Computed values

| Compound | Symmetry | Method | Remark | Result | lab value |
|---|---|---|---|---|---|
| PdPtAg2 | #166 | DFT-r2SCAN | - | volume 16.0 Å^3/atom | - |
| CaTbAlTe4 | #62 | derived from HSE06, and from the study of doping limits (r2SCAN+rVV10, against HSE06's band edges) | - | energy difference between the n-type and p-type doping limits 0.55 eV | - |
| Y12O11(O2)7 | P1 | r2SCAN+rVV10 | - | shear modulus G 47 GPa; E-modulus 129 GPa | - |
| Ca2LaYGa2O8 | #11 | DFT-r2SCAN | - | volume 14.8 Å^3/atom | - |
| La2OTe2 | #12 | DFT-r2SCAN | - | shear modulus G 19 GPa; E-modulus 49 GPa | - |
| SrCa3O4 | Cmmm | DFT-r2SCAN | - | shear modulus G 74 GPa; E-modulus 181 GPa | - |
| lead(II) selenate | #88 | DFT-r2SCAN | - | volume 14.4 Å^3/atom | PbSeO4 (Pnma): volume = 14.37 Å³/atom (diffraction) |
| CoNi2(0001) surface | #166 | DFT-r2SCAN | - | workfunction 4.76 eV | - |
| BeGa23Nb5PO48 | #1 | DFT-r2SCAN | - | density 5.49 g/cm3; decomposition energy ΔEd (compound minus competing phases) 56 meV/atom | - |
| LaNiSn(1 0 1) surface | #62 | DFT-r2SCAN | on (101), N next to La, H to La and Ni | dissociation barrier of adsorbed NH3 (r2SCAN) 0.51 eV; NH3 dissociation TS energy (r2SCAN) -0.27 eV; dissociative chemisorption energy of NH3 with fragments on neighbouring sites at the r²SCAN level -1.56 eV | - |
| K2NiC2 | #164 | r2SCAN+rVV10 | - | shear modulus G 18 GPa; E-modulus 48 GPa | - |
| MnFe6Co | #123 | DFT-r2SCAN | - | density 7.90 g/cm3; decomposition energy ΔEd (compound minus competing phases) 56 meV/atom; energy of cohesion 4.51 eV atom⁻¹; density of states at the Fermi level 0.65 per eV per atom | - |